Computed values

Crystal; Space group; System; Theory; Result; experimental value
Au2ScGaSe4; P-3m1; -; DFT-PBE; calculated VBM–CBM gap 0.00 eV; -
cubic perovskite thallium manganese fluoride; -; +0.75% uniaxial strain along [001]; DFT (r2SCAN); net spin moment 0.00 Bohr magnetons per atom; -
MoVS4; P-6m2; -; DFT (r2SCAN); net spin moment 0.16 Bohr magnetons per atom; -
In2NAs; P3m1; +1% biaxial strain in the (0001) plane, other dimensions held; DFT-PBEsol; "D(E) averaged from about 0.2 eV below to about 0.2 eV above EF 0.194 states/eV per atom; ΔE vs. the undeformed cell 2.109 meV atom⁻¹; average in-plane stress (tensile positive) 1.592 GPa"; -
K2NiF6; Fm-3m; -; HSEsol; calculated lowest direct bandgap 4.129 eV; -
PtPdSi2; Cc; -; DFT (LDA); formation energy per atom -0.69 eV/atom; -
D019 trititanium aluminide; -; -; PET-MAD-S 1.6 (machine-learned potential); V/N 16.7 Å^3/atom; volume = 16.72 Å³/atom (300 K, diffraction)
W3MoSe8; Imm2; -1.5% biaxial strain in the (010) plane; PBE+D3(BJ); calculated VBM–CBM gap 0.85 eV; -